First-principles data

chalcopyrite copper aluminum ditelluride by HSEsol → theoretical least direct gap 2.24 eV, density 5.35 g/cm³, energy above competing phases -70 meV/atom [experiment: band gap = 2.06 eV, density = 5.5 g/cm³ (chalcopyrite)]
BeSiF6 [Fm-3m] by r²SCAN → net magnetic moment 0.00 μB per atom
AgAl3Te5 [C2221] by HSE06 → theoretical band gap 1.51 eV
manganese dioxide (MnO2) [Pbca] by r²SCAN+U → bulk modulus 210 GPa [experiment: MnO2 (phase not stated): bulk modulus = 340 GPa (polycrystal, adiabatic, Birch-Murnaghan fit, initial density 4.31 g/cm3, shock-wave Hugoniot)]